Computed values

Crystal  Symmetry  Case  Theory  Remark  Result  experiment
ordered W<sub>0.5</sub>Mo<sub>0.5</sub>S<sub>2</sub>  P-6m2, hexagonal  (0001)-plane biaxial strain: -2.4%  PBE+D3(BJ)  -  directionally averaged hole effective mass (harmonic mean) 0.797 m₀; strain energy 19.70 meV atom⁻¹; avg. in-plane stress (+ = tension) -7.707 GPa  -
Sr3Te2O9  R-3c  -  LDA  -  directionally averaged hole effective mass (harmonic mean) 1.349 m₀  -
ordered Si<sub>0.5</sub>Ge<sub>0.5</sub>  P3m1, trigonal  -  LDA  without LO-TO splitting  highest-frequency Γ mode without LO–TO splitting 491 cm⁻¹  Si0.5Ge0.5 (diamond-type random alloy, Fd-3m): highest zone-centre phonon 490 cm⁻¹ (film, 300 K, Raman scattering)
Ca2ZrTiO6  P4mm  -  rigid-ion Morse (force field)  -  G<sub>H</sub> 82.40 GPa; E<sub>VRH</sub> 209.7 GPa; Poisson's ratio from the Hill-averaged bulk and shear moduli 0.272; longitudinal sound velocity v<sub>l</sub> (polycrystalline) 8.011 km/s; speed of sound (shear waves, polycrystal) 4.480 km/s; elastic-constant Debye temperature T<sub>D</sub> 635.5 K  -
CdHg<sub>3</sub>Se<sub>2</sub>Te<sub>2</sub>  Pm, monoclinic  -  PBEsol  -  cell volume per atom 31.6 Å³ per atom  -
ScAlO<sub>3</sub> (scandium aluminate)  C2/c, monoclinic  pressure: 4 GPa  SevenNet-l3i5 (machine-learned potential)  -  cell volume per atom 9.5 Å³ per atom  ScAlO3 (Pnma) at ambient pressure: volume 9.30 Å³/atom (293 K, diffraction)
Mg4SSeTe2  P3m1  -  PET-OMat-S (machine-learned potential)  -  cell volume per atom 29.5 Å³ per atom  -
SrPbCl4  R-3m  -  PBE  -  lowest zone-center optical phonon frequency (negative if imaginary) 37.99 cm⁻¹; average ε<sub>∞</sub> 3.671; mean long-wavelength refractive index 1.916; optical anisotropy Δn (n<sub>e</sub> − n<sub>o</sub>) -0.016  -
ZrTi<sub>4</sub>Nb<sub>3</sub>N<sub>8</sub>  R3m, rhombohedral  uniaxial strain ∥ [0001]: +2%  PET-OMAD-S (machine-learned potential)  -  cell volume per atom 10.1 Å³ per atom  -
Li6MgCl8  Fm-3m  -  PET-OMAD-S (machine-learned potential)  without LO-TO splitting  highest-frequency Γ mode without LO–TO splitting 395 cm⁻¹  -
Sn<sub>2</sub>GeSiO<sub>8</sub>  Cmm2, orthorhombic  (001)-plane biaxial strain: +2%  GW (G0W0 from PBE)  -  calculated direct gap E<sub>g</sub>,dir 2.510 eV  -
ordered Al<sub>1.5</sub>Ga<sub>0.5</sub>O<sub>3</sub>  Cm, monoclinic  (010)-plane biaxial strain: -3%  r2SCAN  -  strain energy 24.76 meV atom⁻¹; avg. in-plane stress (+ = tension) -14.01 GPa  -
CdZnSeTe  P3m1, trigonal  (11-20)-plane biaxial strain: +0.75%  Stillinger-Weber (force field)  -  cell volume per atom 28.3 Å³ per atom  -
Pd<sub>2</sub>InSb  Pmma, orthorhombic  -  PBE  -  cell length a 5.626 angstrom; unit-cell edge length b 4.167 angstrom; length of lattice vector c 7.108 angstrom; ρ 8.956 g/cm3; mean nearest-neighbour distance 2.758 angstrom; shortest Sb nearest-neighbour distance 2.743 angstrom  -
MnO (manganese(II) oxide)  R-3m, rhombohedral  -  TPSS  -  magnetization M 0.00 μB/atom  -
SrTiGeO5  P21/c  -2.4% biaxial strain in the (001) plane  PBEsol  -  largest Sr–ligand distance in the first coordination shell 2.635 angstrom; relative change in the (001) interplanar spacing 1.736 %  -
ZnAl<sub>6</sub>SiN<sub>8</sub>  Pm, monoclinic  -  MACE-MPA-0+D3(BJ) (machine-learned potential)  without LO-TO splitting  highest-frequency Γ mode without LO–TO splitting 928 cm⁻¹  -
Al<sub>6</sub>C<sub>5</sub>  C2/m, monoclinic  -  SevenNet-0 (machine-learned potential)  -  lowest zone-center optical phonon frequency (negative if imaginary) -124.1 cm⁻¹  -
ScGaN2  Cm  -1.5% biaxial strain in the (001) plane  PET-OMat-S (machine-learned potential)  -  strain energy 3.609 meV atom⁻¹; avg. in-plane stress (+ = tension) -2.959 GPa  -
SrC<sub>2</sub>N<sub>2</sub>O<sub>2</sub>  C2/c, monoclinic  -  PBEsol  -  enthalpy of formation -1.17 eV atom⁻¹  -
Cu2NCl  P42  -  SevenNet-l3i5 (machine-learned potential)  -  cell volume per atom 16.8 Å³ per atom  -
HfZr<sub>2</sub>TiSi<sub>8</sub>  Cm, monoclinic  [001], [010] shear strain component = +2.25%  PET-MAD-S 1.6 (machine-learned potential)  -  strain energy 2.670 meV atom⁻¹; stress in shear 2.409 GPa  -
ordered Ge<sub>1.5</sub>Sn<sub>1.5</sub>N<sub>4</sub>  Pm, monoclinic  -  PBEsol  -  cell volume per atom 14.4 Å³ per atom  -
SiO<sub>2</sub> (silica)  C222<sub>1</sub>, orthorhombic  -  non-SCC DFTB (tight binding)  -  cell volume per atom 13.9 Å³ per atom  volume 15.08 Å³/atom (diffraction)